DFT results

[SCAN] CsIO3 (R3m): a-axis length = 6.608 Å, c lattice constant = 8.058 Å; vs measured: a = 6.605 Å
[HSE06] BaIn2O4 (P21/c), using the r²SCAN-relaxed structure: computed min. direct gap = 2.71 eV; vs measured: band gap 2.8 eV (monoclinic, powder, diffuse reflectance)
[r²SCAN0] CsMnBr3 (P63/mmc): a-axis length = 7.688 Å, c lattice constant = 6.518 Å; vs measured: a = 7.618, c = 6.519 Å (powder X-ray diffraction)
[CAM-B3LYP] B6P (R-3m), using the r²SCAN-relaxed structure: computed min. direct gap = 6.56 eV